Mo2N (dimolybdenum nitride) in Fd-3m, No. 227
functional: r2SCAN
volume: 12 Å3/atom
observed: Mo2N (I41/amd): volume = 11.76 Å³/atom (diffraction)

As4Te3 in R-3m, No. 166
functional: r2SCAN+rVV10
volume: 24 Å3/atom

quadruple perovskite BiMn7O12 in Cm, No. 8
functional: r2SCAN+U
volume: 11 Å3/atom

Mn3Cu3GeAs2 in P4/nmm, No. 129
functional: r2SCAN
volume: 15 Å3/atom

tetragonal lanthanum vanadate in I4_1/amd, No. 141
functional: PBE
volume: 15 Å3/atom
observed: LaVO4 (P21/c): volume = 13.91 Å³/atom (diffraction)

KSi2O4Cl in C2/m, No. 12
functional: r2SCAN+rVV10
volume: 20 Å3/atom

MgIn2SnSb4 in I-4
functional: r2SCAN
volume: 35 Å3/atom

Sr2La2NiAlO8 in Cmmm
functional: r2SCAN+U
volume: 13 Å3/atom

CsRbKSb in F-43m, No. 216
functional: r2SCAN+rVV10
volume: 41 Å3/atom

SrCm2HfO6 in P21/c
functional: r2SCAN
volume: 15 Å3/atom

Cs4FeN2I2 in Immm
functional: r2SCAN+rVV10
volume: 40 Å3/atom

PbF4 (lead tetrafluoride) in I4/mmm, No. 139
functional: r2SCAN+rVV10
volume: 14 Å3/atom
observed: volume = 14.48 Å³/atom (diffraction)

RbBi2 in P6_3/mmc, No. 194
functional: PBE
volume: 38 Å3/atom

SrRu2Ge2 in Fddd
functional: r2SCAN
volume: 20 Å3/atom

BaZn2 in Imma
functional: PBEsol
volume: 24 Å3/atom

Mn3GeO6 in R3, No. 146
functional: r2SCAN+U
volume: 10 Å3/atom

chalcopyrite TlCuSe2
functional: r2SCAN
volume: 26 Å3/atom
observed: volume = 24.81 Å³/atom (diffraction)

SrHf2TaN5 in Cm, No. 8
functional: PBEsol
volume: 14 Å3/atom

LiTi4Ga5 in P4/m, No. 83
functional: r2SCAN
volume: 15 Å3/atom

orthorhombic palladium diselenide in Pbca, No. 61
functional: optB88-vdW
volume: 22 Å3/atom
observed: volume = 21.20 Å³/atom (diffraction)

Ba2SrI6 in P-62m, No. 189
functional: vdW-DF-cx
volume: 39 Å3/atom

LiCuGe in I4mm
functional: r2SCAN
volume: 13 Å3/atom

Rb3Na2Lu5O10 in R-3m, No. 166
functional: r2SCAN
volume: 15 Å3/atom

AgGaSnSe4 in I-4, No. 82
functional: r2SCAN+rVV10
volume: 26 Å3/atom